First-principles data

Ba₃OSe₂ [P3̄m1]
functional: MACE-MPA-0 (machine-learned potential)
volume: 31.5 Å³/atom

La₂Ru₄ZnSi₃ [P4̄m2]
functional: PET-OMat-S (machine-learned potential)
volume: 17.9 Å³/atom

LaGa₄ [I4/mmm]
functional: MACE-MPA-0 (machine-learned potential)
volume: 20.8 Å³/atom

Zr₂InN [R3̄m]
functional: DFT-PBEsol
volume: 17.0 Å³/atom

Zr₄W [I4/m]
functional: DFT-r2SCAN
volume: 21.6 Å³/atom

Cd₃Sn₃Se₅Te [P3m1]
functional: PET-MAD-S 1.6 (machine-learned potential)
volume: 33.8 Å³/atom

fluorite-type AuIn₂
functional: MACE-MPA-0 (machine-learned potential)
volume: 25.0 Å³/atom
experiment: volume = 22.91 Å³/atom (diffraction)

ordered AlP₀.₆As₀.₄ [Cm], under 2 GPa pressure
functional: MACE-MPA-0 (machine-learned potential)
volume: 21.2 Å³/atom

HfZrSn₂Se₈ [P1̄]
functional: rVV10
volume: 26.7 Å³/atom

ZrVBr₆ [P3̄1m], under 4.5 GPa pressure
functional: r2SCAN+D3(BJ)-ATM
volume: 25.5 Å³/atom

Ge₅Si [P3m1]
functional: DFT-PBEsol
volume: 22.3 Å³/atom

CsPb₂F₅ [I4/mmm], uniaxial strain ∥ [100]: +0.8%
functional: DFT-r2SCAN
volume: 19.4 Å³/atom

TiRh3 [Pm-3m], -3% uniaxial strain along [111]
functional: PET-MAD-S 1.6 (machine-learned potential)
volume: 13.8 Å³/atom
experiment: unstrained TiRh3 (Pm-3m): volume = 13.96 Å³/atom (diffraction)

Ca₂AuSb [Fm3̄m]
functional: DFT-r2SCAN
volume: 26.4 Å³/atom

TaNb2Mo2Rh [I4mm]
functional: DFT-PBEsol
volume: 16.1 Å³/atom

Sc2Zn [Cmcm]
functional: DFT-HSE06
volume: 20.9 Å³/atom

MgCd₃STe₃ [P3m1]
functional: DFT-r2SCAN
volume: 32.1 Å³/atom

La₄Pb₃GeO₄ [I4mm]
functional: HSE12s+SOC
volume: 23.4 Å³/atom

Pd [Fm-3m], +1.6% biaxial strain in the (110) plane
functional: LAK
volume: 16.6 Å³/atom
experiment: unstrained Pd (Fm-3m): volume = 14.75 Å³/atom (diffraction)

Cs₂Bi₂O₅ [P1], uniaxial strain ∥ [100]: -1.5%
functional: DFT-PBEsol
volume: 23.3 Å³/atom

Cu₂GeS₂Te [Imm2], uniaxial strain ∥ [010]: +1%
functional: r2SCAN-L
volume: 21.2 Å³/atom

VAgAl₂ [P4/mmm]
functional: DFT-r2SCAN
volume: 15.1 Å³/atom

Hf₂PdPt₃Au₂ [C222]
functional: PET-OMAD-S (machine-learned potential)
volume: 16.3 Å³/atom

NbRu3Si2 [P4/mmm]
functional: DFT-PBEsol
volume: 13.3 Å³/atom